1. Hf₂MnSe₃S₃ [Cm]: DFT-LDA net moment 0.33 μB/atom
2. AlGaTa2O8 [Cm]: DFT-LDA (remark: doubtful: it includes the strain energy of another functional's geometry) energy of formation -3.12 eV/atom
3. Sn₂TiS₂Se₄ [P3m1]: r²SCAN (remark: doubtful: it includes the strain energy of another functional's geometry) energy of formation -0.72 eV/atom
4. Zn₃Al₃Si₂TaO₁₄ [P321]: GGA-PBEsol lowest optical phonon at the zone centre (negative if imaginary) -108.2 cm⁻¹, mean electronic relative permittivity 3.796, long-wavelength refractive index (mean over directions) 1.948, birefringence (extraordinary less ordinary index) 0.038
5. SrSc₂S₃O [Cmc2₁], +1.5% (001) biaxial strain: vdW-DF2 volume 21.1 Å³/atom
6. C₁₀O₁₀Tc₂ [C2/c]: HSE12s calculated smallest direct gap 3.699 eV
7. Mo₂WSnS₈ [Amm2]: HISS calculated band gap 0.00 eV
8. ordered In₀.₂₅Ga₀.₅Al₀.₂₅As [Pm], +0.75% axial strain in the [100] direction: GGA-PBEsol volume 24.3 Å³/atom
9. Na₂NbVS₄ [P6̄m2]: HSE mean electron mass 0.47 m_e
10. Ni₂AgAl₃ [P3m1]: HSE volume 14.0 Å³/atom
11. h-boron nitride [P6₃/mmc], -3% (0001) biaxial strain: GW (G0W0@PBEsol) calculated smallest direct gap 5.446 eV; vs lab value: BN (hexagonal (layered), P63/mmc): smallest direct gap 6.42 eV (film, 300 K, photocurrent excitation spectroscopy)
12. SrBiO3 [C2/m]: r²SCAN volume 15.7 Å³/atom; vs lab value: SrBiO3 (P21/c): volume 15.38 Å³/atom (diffraction)
13. TiRuIr₂Si₅ [P3m1]: r²SCAN density 7.994 g/cm³, mean distance to the nearest neighbour 2.440 Å, lattice constant a 4.073 Å, lattice constant c 9.743 Å, mean distance from the Ir site to its 8 nearest neighbours 2.487 Å
14. VO (vanadium monoxide) [R3̄m], R3̄m before relaxation: GGA-PBEsol energy of formation -1.77 eV/atom; vs lab value: VO (face-centred cubic, Fm-3m): formation enthalpy -431.8 kJ/mol (298 K)
15. TiNbWRu₃ [P4mm]: TM volume 15.0 Å³/atom
16. Ta₃W₂ [C2/m]: PET-OMat-S (machine-learned potential) shear modulus (Hill average) 59.28 GPa, Young's modulus (Hill average) 163.3 GPa, Poisson's ratio (Hill average) 0.378, longitudinal speed of sound in a polycrystal 4.156 km/s, transverse speed of sound in a polycrystal 1.842 km/s, elastic Debye temperature 239.3 K; vs lab value: Ta0.60W0.40 (alloy, A2 (bcc), Im-3m): Debye temperature 291 K (calorimetric, low-temperature limit); Ta0.6W0.4 (alloy, Im-3m): Young's modulus 290 GPa (polycrystal, powder metallurgy, read from smoothed curve)
17. 2H delafossite YCuO₂, (0001) in-plane biaxial strain of -4.5%, no out-of-plane cell relaxation: GGA-PBEsol (remark: doubtful) hole mass (harmonic mean over directions) 8.029 m_e
18. C₁₈H₁₀Cl₂N₂ [P2₁/c]: HSE06+D3 (remark: doubtful: two programs disagree under rVV10) lattice constant c 7.948 Å; vs lab value: a = 14.73, b = 5.803, c = 7.654 Å (single crystal, 113 K, single-crystal X-ray diffraction, on the paper's own axes)
19. YLiO₂ [P6₃/mmc]: r²SCAN energy of formation -3.12 eV/atom
20. La₃NbSb₅ [P6₃/mcm]: GGA-PBEsol volume 26.6 Å³/atom
21. BiCl₃ (bismuth chloride) [Pmmn]: HSE06+BSE binding energy of the lowest direct exciton 0.757 eV, energy of the lowest bright exciton 3.778 eV, onset of strong absorption (10 per μm) 3.825 eV, reflectance at 589 nm 15.85 %, refractive index at 589 nm 2.323
22. Sn₂GeTe₃ [C2/c]: r²SCAN lattice constant a 7.663 Å, lattice constant b 13.23 Å, lattice constant c 7.637 Å, density 6.299 g/cm³, mean distance to the nearest neighbour 3.057 Å, β of the conventional cell 109.3 °
23. C52H32N6 [P-1]: rVV10 (remark: without LO-TO splitting) top optical phonon 3149 cm-1
24. VCuSn2 [P4/mmm]: DFT-LDA (remark: not the ground state; doubtful) density of states within about 0.2 eV of the Fermi level 0.890 states/eV per atom, mean Fermi velocity 3.781 10⁵ m/s
25. PdCuSn₄ [P4/mmm], -0.75% axial strain in the [001] direction: HSE volume 22.5 Å³/atom
26. ZrNi2Cd3 [P6/mmm]: DFT-LDA density of states within about 0.2 eV of the Fermi level 0.826 states/eV per atom
27. Y₄Ni₂ZnGa [R3̄m]: GGA-PBEsol volume 20.3 Å³/atom
28. PbAl2S4 [I422]: DFT-LDA calculated band gap 1.99 eV
29. Al₇P₄Sb₃ [R3], -1% (112̄0) biaxial strain: PET-OMat-S (machine-learned potential) energy relative to the unstrained cell 2.046 meV/atom, mean in-plane stress, positive in tension -1.366 GPa
30. Mn6Ga2C [Fm-3m]: PET-OMat-S (machine-learned potential) lowest optical phonon at the zone centre (negative if imaginary) 145.3 cm⁻¹
31. MgRuO4 [I41/amd]: SCAN largest spin moment on one atom 0.000 μB
32. ordered AlP₀.₅Sb₀.₅ [P1]: M06-HF calculated band gap 5.28 eV